Calculated properties

r2SCAN+rVV10 gives As3N(0001) surface in No. 166 a work function φ of 4.53 eV.

r2SCAN gives Mn3Fe(110) surface in No. 47 a work function φ of 4.53 eV.

r2SCAN+rVV10 predicts that Sr3Bi2O(110) surface in No. 63 has a work function φ of 3.70 eV.

r2SCAN predicts that ScPb3(221) surface in No. 221 has a work function φ of 3.82 eV.

r2SCAN gives NbRuB(201) surface in No. 51 a work function φ of 4.46 eV.

r2SCAN predicts that kagome iron monostannide(30-31) surface in No. 191 has a work function φ of 4.29 eV. Measurements on FeSn (hexagonal kagome (alternating Fe3Sn and Sn2 layers), P6/mmm) find a work function of 4.1 eV (film, (0001) face, secondary electron cut-off photoemission).

r2SCAN+rVV10 predicts that lanthanum dibromide(001) surface in No. 139 has a work function φ of 3.84 eV.

r2SCAN predicts that the (130) surface of LuYCo4 in Immm has a work function φ of 3.50 eV.

r2SCAN+rVV10 predicts that AuGaTe2(100) surface in No. 135 has a work function φ of 4.76 eV.

r2SCAN predicts that the (101) surface of Ta3Ru in P4/mmm has a work function φ of 3.86 eV.

r2SCAN gives BaRh3Ge2(10-10) surface in No. 191 a work function φ of 2.48 eV.

PBEsol predicts that Ti2B2C(11-28) surface in No. 194 has a work function φ of 4.19 eV.

r2SCAN gives Sc2H2S(10-10) surface in No. 194 a work function φ of 3.61 eV.

r2SCAN+rVV10 predicts that the (100) surface of BiTe in Fm-3m has a work function φ of 3.97 eV.

r2SCAN+rVV10 gives In5SbTe4(114) surface in No. 139 a work function φ of 4.51 eV.

r2SCAN gives NdCuSb2(102) surface in No. 129 a work function φ of 3.97 eV.